Calculated properties

aluminium orthovanadate (space group F-43m, cubic), ε_biax = -2% in the (001) plane; BLYP+U; volume per atom: 21.5 Å3/atom
AgAuCu2 (space group I4/mmm, tetragonal); EAM (force field); volume per atom: 14.6 Å3/atom
HfLaOY2 (space group P4/mmm, tetragonal); SCAN; volume per atom: 23.2 Å3/atom
Lu3NbO7 (space group Cmcm, orthorhombic); DFT (PBEsol); volume per atom: 12.3 Å3/atom
PdMn7 (space group Fm-3m); SevenNet-l3i5 (machine-learned potential); volume per atom: 11.3 Å3/atom
ordered Sn0.25Ge0.75O (space group P1, triclinic), ε_biax = +2.25% in the (001) plane; rVV10; volume per atom: 18.0 Å3/atom
Mg4Zn3O7 (space group I4/mmm); DFT (PBEsol); volume per atom: 9.5 Å3/atom
NiSn (space group P63/mmc, hexagonal), under uniaxial strain of +1.5% in the [0001] direction; OFR2; volume per atom: 16.9 Å3/atom [experiment: unstrained NiSn (P63/mmc): volume = 18.18 Å³/atom (diffraction)]
Ba3V2O8 (space group R-3m), at 12 GPa; r2SCAN+SOC; volume per atom: 14.1 Å3/atom [experiment: Ba3V2O8 (R-3m) at ambient pressure: volume = 15.70 Å³/atom (diffraction)]
BiBr6LiNa2 (space group R3, rhombohedral); DFT (r2SCAN); volume per atom: 31.3 Å3/atom
cadmium carbodiimide (space group I-42d, tetragonal), ε_biax = +0.75% in the (100) plane; PET-OMAD-S+D3(BJ) (machine-learned potential); volume per atom: 15.8 Å3/atom [experiment: unstrained CdCN2 (R-3m): volume = 13.10 Å³/atom (diffraction)]
ordered CaSe0.8Te0.2 (space group I4/m, tetragonal); SevenNet-l3i5 (machine-learned potential); volume per atom: 27.8 Å3/atom